With PBE, we obtain for Mn2IrC2 (Cmcm) an atomic volume of 10.5 Å^3/atom.
With PET-OMat-S (machine-learned potential), we obtain for EuAg5 (P6/mmm) (-0.5% biaxial strain in the (0001) plane) an atomic volume of 21.8 Å^3/atom. Experiment gives unstrained EuAg5 (P6/mmm) a volume of 21.17 Å³/atom (diffraction).
Calculations on BN (P-6m2) (uniaxial strain ∥ [11-20]: +1.5%) with LDA yield a lowest optical phonon frequency at Γ (imaginary shown as negative) of 59.14 cm-1.
With PBE, we obtain for a 2D sheet of ordered GeTe0.75S0.25 a calculated band-gap energy of 0.91 eV.
Calculations on Si2CN4 (Aea2) (-1.2% (001) biaxial strain) with GFN1-xTB (tight binding) yield a strain energy per atom of 4.147 meV/atom and a ⟨σ∥⟩ (tension positive) of -3.866 GPa.
Calculations on Ti3Hf2C2N3 (Imm2) with r2SCAN yield an atomic volume of 10.7 Å^3/atom.
Calculations on Ga3As2Sb (I-4m2) with MS2 yield a formation energy of -0.24 eV/atom.
With PET-OMAD-S (machine-learned potential), we obtain for ordered AlP0.875As0.125 (Cm) a lowest optical phonon frequency at Γ (imaginary shown as negative) of 62.27 cm-1.
Calculations on Sc2AlN3 (C2/m) with PBEsol yield a CBM effective mass of 0.20 m₀.
Calculations on Pt3NiTe4 (R3m) with LDA yield a density of states N(E) averaged over approximately EF ± 0.2 eV of 0.497 states/eV per atom.
With PBEsol, we obtain for a 2D sheet of NiTe (at the lattice parameters of CuTe) (remark: doubtful) a density of states N(E) averaged over approximately EF ± 0.2 eV of 0.991 states/eV per atom.
With HSE06, we obtain for ScPb2TaO6 (Amm2) a calculated band-gap energy of 3.90 eV.